Calculated properties

Crystal  Symmetry  System  experiment  Method  Remark  Mean atomic volume [Å3/atom]
ε-Fe2N-type W2C  -  (0001) in-plane biaxial strain of -2.25%  -  rSCAN  -  12.2
Fe5ZnO8  F-43m  +1% uniaxial strain along [111]  -  MACE-MPA-0 (machine-learned potential)  not the ground state  11.6
cubic KNbO3  -  -1.6% [111] uniaxial strain  unstrained KNbO3 (P4mm): volume = 12.98 Å³/atom (diffraction)  MACE-MPA-0 (machine-learned potential)  -  13.3
MoReTe4  #187  under 3 GPa  -  rev-vdW-DF2  -  23.8
Ca2TiGeN4  #82  -2% [100] uniaxial strain  -  PET-OMAD-S+D3(BJ) (machine-learned potential)  -  12.8
Na2SiO3  Cmc21  -1% biaxial strain in the (010) plane  unstrained Na2SiO3 (Cmc21): volume = 12.58 Å³/atom (diffraction)  WC  -  12.8
VNb2N3  P-6m2  -  -  GGA-PBE  -  10.3
Lu2AlAs3  #187  -  -  GGA-PBEsol  -  21.4
CaF2  Fm-3m  +2.4% biaxial strain in the (001) plane  unstrained CaF2 (Fm-3m): volume = 13.59 Å³/atom (diffraction)  GGA-PBEsol  -  13.7
Na3AsSe3  #161  -  -  GGA-PBEsol  -  24.4
Zr2CN  #12  (001) in-plane biaxial strain of +3.6%  -  PET-MAD-S 1.6 (machine-learned potential)  -  13.3
Mg2CdZn3O6  #156  (11-20) in-plane biaxial strain of +1.2%  -  GGA-PBEsol  -  10.2
GaAl2PAs2  #156  (0001) in-plane biaxial strain of +2.25%  -  GGA-PBE  -  23.5
ordered WS1.25Te0.75  #6  under 4 GPa  -  PBE+D3(BJ)  -  18.7
Cs2SiP2  #72  -  volume = 32.66 Å³/atom (diffraction)  PET-OMat-S (machine-learned potential)  -  34.5
W2TiMoSe8  #25  (010) in-plane biaxial strain of -1%  -  PBE+D3(BJ)  -  19.7